{"compound": "ZrTi2SnSe8", "space_group": "P2/m", "method": "rev-vdW-DF2", "cell volume per atom [Å3/atom]": 23.9}
{"compound": "Sr4SnP", "space_group": "P4/mmm", "method": "SevenNet-0 (machine-learned potential)", "cell volume per atom [Å3/atom]": 38.1}
{"compound": "antifluorite Li2S", "method": "PET-OMat-S (machine-learned potential)", "cell volume per atom [Å3/atom]": 15.4, "experimental value": "volume 15.62 Å³/atom (diffraction)"}
{"compound": "MoPd5", "space_group": "Cmmm", "method": "r2SCAN+SOC", "cell volume per atom [Å3/atom]": 14.9}
{"compound": "KCuTe", "space_group": "P-6m2", "method": "SevenNet-l3i5 (machine-learned potential)", "cell volume per atom [Å3/atom]": 29.8, "experimental value": "KCuTe (P63/mmc): volume 28.57 Å³/atom (diffraction)"}
{"compound": "SrCu3", "space_group": "P63/mmc", "method": "r2SCAN", "cell volume per atom [Å3/atom]": 19.7}
{"compound": "ErNiAl", "space_group": "P-62m", "method": "SevenNet-l3i5 (machine-learned potential)", "cell volume per atom [Å3/atom]": 17.7}
{"compound": "Cu5AgAl9", "space_group": "C2", "method": "PET-OMAD-S (machine-learned potential)", "cell volume per atom [Å3/atom]": 14.2}
{"compound": "MgPd3Au3", "space_group": "P63/m", "method": "EAM (force field)", "cell volume per atom [Å3/atom]": 16.4}
{"compound": "Hf3ZrNb2V2N8", "space_group": "P1", "method": "MACE-MPA-0 (machine-learned potential)", "cell volume per atom [Å3/atom]": 11.0}
{"compound": "Ni2MnFe", "space_group": "P4/mmm", "method": "PET-OMat-S (machine-learned potential)", "cell volume per atom [Å3/atom]": 11.2}
{"compound": "ScMoC2", "space_group": "P63/mmc", "method": "r2SCAN+rVV10", "cell volume per atom [Å3/atom]": 11.0}